SiP$_2$O$_7$ (P6$_3$/m), (0001) in-plane biaxial strain of +2% by revTPSS → volume 12 Å³/atom; vs experimental value: unstrained SiP2O7 (P21/c): volume = 10.88 Å³/atom (diffraction)
Sc$_8$Au$_6$InSn (C2/m) by PBEsol → calculated band gap 0.0 eV
CoAgAl$_2$ (Fm$\bar{3}$m), 5 GPa by LDA → density of states within about 0.2 eV of the Fermi level 0.556 states/eV per atom, mean Fermi velocity 5.368 10⁵ m/s
RbUO$_3$Cl (P2$_1$/m), +2% [100] uniaxial strain by PBEsol+SOC → energy relative to the unstrained cell 1.112 meV/atom, uniaxial stress, positive in tension 0.856 GPa
Sc3RhCu2Al3 (P-62m) by r2SCAN → lattice constant a 6.886 Å, lattice constant c 3.694 Å, density 4.880 g/cm³, mean distance to the nearest neighbour 2.634 Å
Na$_2$Ta$_2$Se$_3$S (P3m1), (0001) in-plane biaxial strain of +2% by LDA → mean electron mass 0.51 m_e
NbS (P$\bar{6}$m2), (10$\bar{1}$0) in-plane biaxial strain of +2% by PET-MAD-S 1.6 (machine-learned potential) → volume 16 Å³/atom; vs experimental value: unstrained NbS (P-6m2): volume = 15.55 Å³/atom (diffraction)
Y$_2$PbC (P6$_3$/mmc) by HSE06 → calculated band gap 0.0 eV
Al$_5$PSb$_4$ (R3m), (0001) biaxial strain, ε$_∥$ = +1.5%, ε$_⊥$ = 0 by OFR2 → mean electron mass 0.14 m_e
Co$_2$MgSi (Fm$\bar{3}$m) by r2SCAN → volume 11 Å³/atom
monoclinic CaGe$_2$O$_5$, 16 GPa by Hartree-Fock → median energy of the optical transitions 23.16 eV
LuTeF (Cmcm) by DD-RSH-CAM → calculated band gap 2.5 eV
SrCd5 (F-43m) by HSE06 → calculated band gap 0.0 eV
Ba$_2$BiTaO$_6$ (C2/m), under uniaxial strain of +1.5% in the [001] direction, other dimensions fixed by HSE06 → calculated smallest direct gap 3.529 eV, median energy of the optical transitions 8.420 eV, energy relative to the unstrained cell 2.234 meV/atom, uniaxial stress, positive in tension 3.490 GPa; vs experimental value: Ba2BiTaO6 (R-3): band gap = 3.2 eV (film, 40 nm, optical absorption)
MgCd$_3$Zn$_2$Te$_6$ (P3m1) by HSE06 → calculated smallest direct gap 1.745 eV, hole mass (harmonic mean over directions) 0.331 m_e
CsHTe (P2$_1$/m) by PBEsol+D4 → mean electron mass 0.64 m_e